r2SCAN+rVV10 predicts that Pt₂Ge₃ in Pnma has a bulk modulus of 140 GPa. r2SCAN meta-GGA gives IrCuAl₂ in Cmme a shear modulus of 106 GPa and a Young's modulus of 270 GPa. perturbation theory (r2SCAN) predicts that Cd₂ZnTe₃ in Cc has an electronic permittivity, as AMSET was given it of 7.6. r2SCAN meta-GGA gives NiCr₂S₄ in C2/m a magnetic moment of 0.00 μB/atom. r2SCAN meta-GGA predicts that Y₃VO₆ in Cmc2₁ (temperature: 300) has a share of the heat-carrying phonons' scattering that is by four-phonon collisions at 300 K by the Boltzmann equation in r2SCAN of 6.6 % and a free path beyond which half of the heat is carried at 300 K by the Boltzmann equation in r2SCAN of 44.4 nm. HSE06 hybrid DFT predicts that MgMo₂O₄ in Fd-3m has a calculated least direct gap of 2.62 eV and a density of 5.71 g/cm³. HSE06 hybrid DFT gives TlAg(SeO₄)₂ in C2/m (remark: without LO-TO splitting) a highest zone-center phonon of 974 cm-1. at 0 K, r2SCAN gives Ba₃Tm₄O₉ in R3 a largest clamped Pockels coefficient r of 2.98 pm/V, a largest clamped n³r over the permittivity along the field of 1.17 pm/V and a clamped n³r in the best direction of 22.7 pm/V. r2SCAN meta-GGA gives ordered Mg₀.₂₅Zn₀.₇₅Te in P-43m an electronic permittivity by r2SCAN of 7.03. r2SCAN meta-GGA gives Fe3GeTe2 in P63/mmc (remark: the magnetic order is undecided) a largest atomic moment of 2.80 μB, a magnetisation of 0.68 T, a size of the spin polarisation at Fermi level of 29 % and a lead of parallel spins over the best other order of 4 meV per magnetic atom. When Fe3GeTe2 (P63/mmc) is measured, the ordered moment is 1.625 μB (for Fe, saturation moment per Fe at 0 K) and the saturation moment per atom is 0.7391 μB (2 K, vibrating-sample magnetometry). G₀W₀@r2SCAN (with r2SCAN's spin-orbit coupling added) predicts that Ga₂AlN₃ in Cmc2₁ has a calculated least direct gap by G0W0 with spin-orbit coupling of 4.42 eV and a calculated excess of the least direct gap over the band gap by G0W0 with spin-orbit coupling of 0.00 eV. Boltzmann equation in PET-OMat, on a structure that the potential relaxed and DFT didn't gives Ga₄Cr₂O₉ in C2/m (temperature: 300) a share of the lattice thermal conductivity that is tunnelling between modes at 300 K by the Boltzmann equation in a learned potential of 4.62 %, a share of the heat-carrying phonons' scattering that is by four-phonon collisions at 300 K by the Boltzmann equation in a learned potential of 4.1 %, a free path beyond which half of the heat is carried at 300 K by the Boltzmann equation in a learned potential of 110.9 nm, a lattice thermal conductivity along a at 300 K by the Boltzmann equation in a learned potential of 13.89 W/(m K), a lattice thermal conductivity along b at 300 K by the Boltzmann equation in a learned potential of 18.93 W/(m K) and a lattice thermal conductivity along c at 300 K by the Boltzmann equation in a learned potential of 16.37 W/(m K). G0W0 with the Bethe-Salpeter equation (from r2SCAN) predicts that Aurivillius-phase strontium bismuth titanate in Cmc2₁ has a calculated optical gap by G0W0 and the Bethe-Salpeter equation of 3.87 eV, an energy of the lowest direct exciton by G0W0 and the Bethe-Salpeter equation of 3.94 eV and a calculated binding energy of the exciton that the optical gap counts of 0.46 eV. r2SCAN, at 300 K with vibrations gives monoclinic yttrium niobate a volume at 300 K with vibrations by r2SCAN of 12.46 Å³ per atom. Experiment gives it a volume of 12.22 Å³/atom (diffraction). vdW-DF-cx predicts that PbSb₂Te₄ in R-3m has a density of 7.04 g/cm³ and an energy above competing phases of 6 meV/atom. r2SCAN+rVV10 gives Bi₂In₂Te₅ in P-3m1 a width of the hyperbolic range of photon energy of 0.00 eV, a chroma C* of 6, a lightness L* of 81, a redness a* of 5, a yellowness b* of -4 and a least plasma energy over polarisations of 2.18 eV. r2SCAN meta-GGA gives Cr₂Ru in I4/mmm a volume of 13.0 Å³/atom. r2SCAN meta-GGA predicts that a (1 1 0) slab of HfTaTc₂ in Fm-3m has a surface energy of 2.84 J/m2. HSE06 hybrid DFT gives Cu₂ZnGeTeS₃ in P1 a calculated band gap of 1.52 eV. r2SCAN meta-GGA gives a (1 1 1) slab of Ba₂Ga₃Sn in Pmm2 a surface energy of 0.63 J/m2. Meep, on r2SCAN predicts that Ni₁₂Pt₃Al in P4/mmm has a wire-grid extinction ratio at 365 nm of 23.3 dB and a wire-grid transmittance at 365 nm of 68 %. r2SCAN meta-GGA gives VFe in Fd-3m a formation energy of 0.07 eV/atom. Boltzmann equation in r2SCAN+U gives rhodochrosite (manganese carbonate) in R-3c a share of the lattice thermal conductivity that is tunnelling between modes at 300 K by the Boltzmann equation in r2SCAN+U of 5.76 % and a mean width of the phonons, as a share of their frequency, at 300 K by the Boltzmann equation in r2SCAN+U of 1.74 %. r2SCAN meta-GGA gives a (1 1 2) slab of Cu₂GeTeS₂ in Imm2 (remark: may be polar) a surface energy of 0.43 J/m2.